First-principles data

GeSi<sub>35</sub>C<sub>36</sub> (P3m1, No. 156) by r²SCAN -> G 199 GPa, tensile modulus 461 GPa
Ca<sub>3</sub>CdO<sub>4</sub> (Pm-3m, No. 221) by r²SCAN -> E<sub>ST</sub> (hole) 0.07 eV, hole polaron level above the VBM 0.45 eV
Pd<sub>5</sub>B(010) surface (P2<sub>1</sub>/c, No. 14) by r²SCAN (remark: on (010), C next to Pd, O to B) -> r2SCAN CO<sub>2</sub>(g) dissociative chemisorption barrier 0.39 eV, r2SCAN E<sub>act</sub> for CO<sub>2</sub>_ads dissociation 0.60 eV, CO<sub>2</sub> dissociation TS energy (r2SCAN) 0.39 eV
ZrNi<sub>4</sub>Sn (F-43m, No. 216) by r2SCAN, from the Fermi surface -> mean free-carrier plasma frequency ω<sub>pl</sub> 2.77 eV
Hf<sub>10</sub>Ga<sub>4</sub>Sn<sub>3</sub>N (P31m, No. 157), no spin by r²SCAN -> crystal density 11.68 g/cc, cohesive energy E<sub>c</sub> 5.58 eV/atom, density of states at the Fermi level 0.414 per eV per atom
Pd<sub>2</sub>SbTe<sub>6</sub> (R-3, No. 148) by r2SCAN+rVV10 -> net magnetization 0.00 μ_B/atom
YPd<sub>2</sub>Si(101) surface (Pnma, No. 62) by GGA-PBEsol -> E<sub>surf</sub> 1.52 J/m^2
Ti<sub>2</sub>Nb<sub>4</sub>N<sub>3</sub>Cl<sub>5</sub>F (Cm, No. 8) by r2SCAN+D4 (remark: the magnetic order is undecided) -> maximum on-site magnetic moment 0.24 μ_B, μ<sub>0M</sub> 0.03 T, absolute DOS spin polarization at E<sub>F</sub> 2 %, magnetic energy difference ΔE = E<sub>other</sub> − E<sub>FM</sub> (lowest-energy other order) 0.0 meV per magnetic atom
HgCdBe<sub>2</sub>Te<sub>4</sub> (I-4, No. 82) by DD-r2SCANH with spin-orbit coupling -> lowest direct band-to-band transition energy minus band gap in DD-r2SCANH 0.00 eV
ScC (Pnma), (210) surface by r²SCAN -> ΔE<sub>ads</sub> of undissociated H<sub>2</sub> at the r²SCAN level -0.20 eV
WSi<sub>2</sub> (C222, No. 21) by r²SCAN -> volume per atom 13.4 Å^3/atom [experiment: WSi2 (I4/mmm): volume 13.48 Å³/atom (diffraction)]
Ca<sub>10</sub>(CO<sub>3</sub>)(PO<sub>4</sub>)<sub>6</sub> (P1, No. 1) by HSE -> computed direct band gap 7.09 eV